Calculated properties

MgAgZn (P-6m2, No. 187) / DFT-PBEsol / mean atomic volume: 17 Å^3/atom
Cu3N (Pm-3m), +0.75% biaxial strain in the (001) plane / PET-OMat-S (machine-learned potential) / mean atomic volume: 14 Å^3/atom; vs experimental value: unstrained Cu3N (Pm-3m): volume 13.87 Å³/atom (diffraction)
BaCaBiSbO6 (R3, No. 146) / DFT-HSE06 / mean atomic volume: 15 Å^3/atom
Al8NP7 (P-4m2, No. 115), at 1.5 GPa / PET-MAD-S 1.6 (machine-learned potential) / mean atomic volume: 19 Å^3/atom
YSc3Ga2N6 (P2/m, No. 10) / SevenNet-0+D3(BJ) (machine-learned potential) / mean atomic volume: 11 Å^3/atom
In2Ga2STe2Se (Pm, No. 6) / PET-MAD-S 1.6+D3(BJ) (machine-learned potential) / mean atomic volume: 29 Å^3/atom
MgCa3O4 (Pmmm) / DFT-PBEsol / mean atomic volume: 13 Å^3/atom
vanadium aluminium carbide MAX phase (P6_3/mmc, No. 194), +4.5% uniaxial strain along [1-100] / optB88-vdW / mean atomic volume: 12 Å^3/atom
Mg3Zn2Te5 (I-4m2, No. 119) / DFT-PBEsol / mean atomic volume: 31 Å^3/atom
SiSn (P-6m2), at 3 GPa / GFN1-xTB (tight binding) / mean atomic volume: 26 Å^3/atom
TiSe2 (titanium(IV) selenide) (Pnma, No. 62) / DFT-HSE06 (remark: doubtful: it relaxed to a cell whose proportions differ from the given one's by over 8%) / mean atomic volume: 19 Å^3/atom; vs experimental value: TiSe2 (P-3m1): volume 21.60 Å³/atom (diffraction)
SnPbGe2Si2 (P-1, No. 2) / DFT-PBEsol / mean atomic volume: 26 Å^3/atom
ScAlN2 (R3m), -1% biaxial strain in the (11-20) plane / CHGNet 0.3.0 (machine-learned potential) / mean atomic volume: 12 Å^3/atom
MoN (P63/mmc) / DFT-PBEsol / mean atomic volume: 10 Å^3/atom; vs experimental value: MoN (P63mc): volume 10.01 Å³/atom (diffraction)
CsAg2Cl3 (Immm, No. 71) / DFT-r2SCAN / mean atomic volume: 28 Å^3/atom
TaMo4 (P-1, No. 2) / DFT-HSE06 / mean atomic volume: 16 Å^3/atom
GaAlS3 (Cc, No. 9) / DFT-PBEsol / mean atomic volume: 21 Å^3/atom
Mn3Ga2Al (Cmmm, No. 65) / PET-OMat-S (machine-learned potential) / mean atomic volume: 13 Å^3/atom
ZnTiO3 (zinc metatitanate) (P-1, No. 2) / rigid-ion Morse (force field) / mean atomic volume: 14 Å^3/atom
PdGaO2 (R-3m, No. 166) / mBEEF / mean atomic volume: 11 Å^3/atom
Sr2Ag2PAs (P-6m2, No. 187) / r2SCAN0 / mean atomic volume: 24 Å^3/atom
CaO2 (calcium dioxide) (Cmcm, No. 63) / BLYP / mean atomic volume: 15 Å^3/atom
Zn4IrCu (I4/mmm, No. 139) / BEEF-vdW / mean atomic volume: 17 Å^3/atom
NiCo2Pt (P4/mmm, No. 123) / DFT-PBEsol / mean atomic volume: 12 Å^3/atom